Simulation summary

Q: What does PBE+D3(BJ) give for Al$_4$As$_3$P (P$\bar{4}$3m)?
A: The m$_h$* (harmonic average over directions) is 0.266 mₑ, the Hill shear modulus is 43.20 GPa, the E$_{Hill}$ is 108.9 GPa, the highest phonon frequency at q = 0 for the cell used in the calculation is 404.9 cm^-1, the alloy formation enthalpy from the F$\bar{4}$3m parent compounds AlP and AlAs is 6.064 meV atom⁻¹ and the Poisson's ratio ν$_H$ in the Hill approximation is 0.261.

Q: What does DFT (LDA) give for the (11-20) surface of MgSnN2 (P-6m2) (3.7 Å film)?
A: The IP is 5.15 eV.

Task: estimate the HSE06@PBE result for the (100) surface of Al5P4As (I-4) (13.1 Å film).
Answer: electron affinity (EA) 4.47 eV

Q: What does PBE+D3(BJ) give for WSSe (P3m1)?
A: The unit-cell parameter a is 3.216 Å, the unit-cell parameter c is 24.92 Å, the ρ is 8.777 g/cc, the average nearest-neighbor distance is 2.452 Å and the average interlayer distance d is 6.229 Å.

Q: What does DFT (r2SCAN) give for the (010) surface of AgTlTe (Pnma) (7.3 Å film)?
A: The E$_{surf}$ is 0.26 J/m2.

Q: What does DFT-PBE give for a (101)-cut slab of HfO$_2$ (about 9 Å thick, with Se for the outermost O)?
A: The IP is 5.92 eV.

Task: estimate the PET-MAD-S 1.6 (machine-learned potential) result for Ge substituting for P in Ga2NP (P3m1) (1 in 9).
Answer: ΔE$_{sub}$ 2.11 eV

Q: What does PET-OMat-S+D3(BJ) (machine-learned potential) give for a neutral tungsten monovacancy (site 1 of 3) in W$_3$MoS$_2$Se$_6$ (Pm) (24-atom cell, from the pure elements)?
A: The formation energy is 4.90 eV.

Q: What does DFT-PBEsol give for RuMo$_2$IrSi$_8$ (Cmmm)?
A: The average volume per atom is 15.0 Å³ per atom.

Q: What does MACE-MPA-0 (machine-learned potential) give for DyLaRu$_6$BC$_3$ (P$\bar{6}$m2)?
A: The bulk modulus is 234 GPa.

Q: What does DFT-PBEsol give for TaNb2P3 (Cc)?
A: The unit-cell parameter a is 4.690 Å, the unit cell dimension b is 14.07 Å, the unit-cell parameter c is 6.108 Å, the ρ is 8.203 g/cc, the average nearest-neighbor distance is 2.515 Å and the angle β between the conventional lattice vectors a and c is 112.6 degrees.

Q: What does DFT-PBEsol give for the (1 1 0) surface plane of SrZn$_2$Ag (P4/mmm) (9.7 Å film)?
A: The E$_{surf}$ is 0.41 J/m2.

Task: estimate the DFT-PBEsol result for the (1 1 0) surface plane of SiCO$_4$ (C222$_1$) (4.4 Å film).
Answer: average nearest-neighbor distance 1.434 Å, film thickness t from the outermost nuclear positions 2.249 Å and minimum atomic pair distance r$_{min}$ 1.370 Å

Q: What does DFT-PBE give for substitutional aluminum on the germanium site in β-Ge$_3$N$_4$ (1 in 12)?
A: The unit-cell parameter a is 8.139 Å, the unit-cell parameter c is 3.102 Å, the average nearest-neighbor distance at the 4-coordinate dopant site is 1.862 Å and the ΔV/V (per-atom volumes) is 0.319 %.

Q: What does DFT-PBE give for the (1 0 0) surface plane of TiVO$_4$ (Cmmm) (12.9 Å film)?
A: The density of states N(E) averaged over approximately E$_F$ ± 0.2 eV is 0.276 states/eV per atom, the spin polarization ratio near the Fermi energy is 99.59 % and the maximum atom-resolved spin moment is 0.964 μB.

Q: What does DFT-PBEsol give for substitutional fluorine on the oxygen site (next to 3 Mg and 2 Zn) in MgZnO$_2$ (P$\bar{6}$m2) (1 in 16)?
A: The ΔE$_{sub}$ is 0.47 eV.

Q: What does DFT-PBEsol give for the (0 1 0) surface plane of HfPt$_2$Se$_5$Te (Cm) (7.5 Å film)?
A: The electron affinity (EA) is 5.21 eV.

Task: estimate the DFT-PBEsol result for WMoSi4 (P4/mmm).
Answer: ΔH$_f$ -0.53 eV per atom

Q: What does HSE06@PBE give for the (10-10) surface of In3AlGa2N6 (P31m) (10.1 Å film)?
A: The IP is 6.11 eV.

Task: estimate the rev-vdW-DF2 result for substitutional iron on the tin site (next to 6 S) in ZrSnS$_2$Se$_2$ (P3m1) (1 in 6) (remark: doubtful: the moment doesn't fit the electron count, so bands are partly filled on this k-mesh).
Answer: total magnetization of the cell 1.565 μB and maximum atom-resolved spin moment 1.488 μB

Task: estimate the rev-vdW-DF2 result for a 2D slab of α-SnSe (1 layer).
Answer: IP 4.49 eV
When SnSe (orthorhombic (GeS-type, Pnma)) is measured, the ionisation energy is 4.92 eV ((100) face, XPS secondary cut-off).

Task: estimate the DFT (r2SCAN) result for the (1 0 0) surface plane of TiVCo$_2$Si$_2$ (Pmn2$_1$) (7.2 Å film).
Answer: E$_{surf}$ 2.99 J/m2

Q: What does DFT-PBEsol give for Ga$_3$Al$_2$N$_5$ (Cm)?
A: The unit-cell parameter a is 10.43 Å, the unit cell dimension b is 3.147 Å and the unit-cell parameter c is 7.705 Å.

Task: estimate the mBJ result for substitutional silicon on the nitrogen site (next to 2 In, 2 Sc and 2 Y) in Y$_2$ScInN$_4$ (Pmmm) (1 in 16).
Answer: total magnetization of the cell 1 μB and maximum atom-resolved spin moment 0.264 μB